DFT results

According to r2SCAN meta-GGA, Mg₅ZnS₆ (C2/m) (uniaxial strain ∥ [100]: -2%) has a conduction-band effective mass of 0.42 m_e.

According to PET-OMAD-S (machine-learned potential), ZrNb2Mo3N6 (P3m1) has a lowest Γ-point phonon frequency excluding acoustic modes (imaginary reported as negative) of 85.46 1/cm.

At the GGA-PBE level, a 2D form of BiIn₂SbTe₆ (-2% uniaxial strain along the shortest lattice vector) shows a lattice parameter along the a axis of 4.250 Å, a b-axis length of 7.525 Å, an average nearest-neighbour interatomic distance of 2.984 Å, a vertical distance between the top and bottom atoms of 7.391 Å, a minimum first-shell coordination distance d_min of Sb of 2.973 Å and a longest Sb bond length in the first coordination shell of 3.258 Å.

At the GGA-PBE level, SrCeO3 (P3m1) (+0.8% biaxial strain in the (0001) plane) shows a lattice parameter along the a axis of 3.893 Å, a lattice parameter c of 6.032 Å, a density of 5.785 g/cm³, an average nearest-neighbour interatomic distance of 2.313 Å, a minimum first-shell coordination distance d_min of Sr of 2.422 Å and a longest Sr bond length in the first coordination shell of 2.837 Å. When unstrained SrCeO3 (monoclinic perovskite) is measured, the density is 5.765 g/cm³ (theoretical density).

According to PW91, Fe2Pd (I4/mmm) has a mean density of states in a window of roughly ±0.2 eV centred on EF of 0.807 states/eV per atom, an average electron speed at the Fermi level of 3.517 10⁵ m/s, a near-EF spin polarization of -59.93 % and a largest local spin magnetic moment μ_spin of 2.749 μB.

At the r2SCAN+rVV10 level, Sb₃B₄N₇ (Cm) (pressure: 2 GPa) (remark: doubtful: the gap is so narrow that the bands may be inverted) shows an orientationally averaged effective hole mass (harmonic average) of 0.874 m_e.

According to GGA-PBEsol, TiO₂ (Fm3̄m) (at the lattice parameters of ZrO₂) has an orientationally averaged effective hole mass (harmonic average) of 0.568 m_e. When unstrained TiO2 (anatase, I41/amd) is measured, the hole mass is 0.8 m_e.

At the GLLB-SC level, ordered Ge₁.₅Si₁.₅N₄ (R3) shows a calculated Eg (direct) of 4.904 eV.

According to B3LYP+D3(BJ), rock-salt LiCl (Fm-3m) (+3% biaxial strain in the (110) plane) has a calculated Eg (direct) of 7.982 eV. Experimentally, unstrained LiCl (Fm-3m) has a band gap of 9.4 eV.

At the GGA-PBEsol level, CsCl-type RuAl (at the lattice parameters of RuGa) shows a K0 of 208 GPa. In the lab, unstrained RuAl (Pm-3m) shows a bulk modulus of 208 GPa (polycrystal, experimental column of Table 8).

At the GGA-PBEsol level, WMo3N4 (P-3m1) (-2.25% uniaxial strain along [0001], other dimensions held) shows a mean density of states in a window of roughly ±0.2 eV centred on EF of 0.353 states/eV per atom, a strain-induced change in total energy of 13.96 meV per atom and a uniaxial stress σ (positive in tension) of -20.00 GPa.

According to GGA-PBEsol, YSc₂In₂N₅ (R3̄m) has an E_form of -1.1 eV/atom.

At the HSE06 hybrid DFT level, GeMnO3 (R-3) (on the lattice of GeTiO3) shows a largest local spin magnetic moment μ_spin of 3.047 μB. Experiment gives unstrained GeMnO3 (orthorhombic, Pbca) an ordered moment of 4.27 μB (for Mn, 1.1 K, Mn II site).

According to GGA-PBE, LiHTaNbO6 (R3) has a calculated electronic band gap of 2.8 eV.

According to PET-OMat-S (machine-learned potential), Na₂O (Pn3̄m) (pressure: 2 GPa) has a lowest Γ-point phonon frequency excluding acoustic modes (imaginary reported as negative) of -61.48 1/cm.

According to GFN1-xTB (tight binding), TaSi7C8 (R3m) has a mean density of states in a window of roughly ±0.4 eV centred on EF of 0.154 states/eV per atom.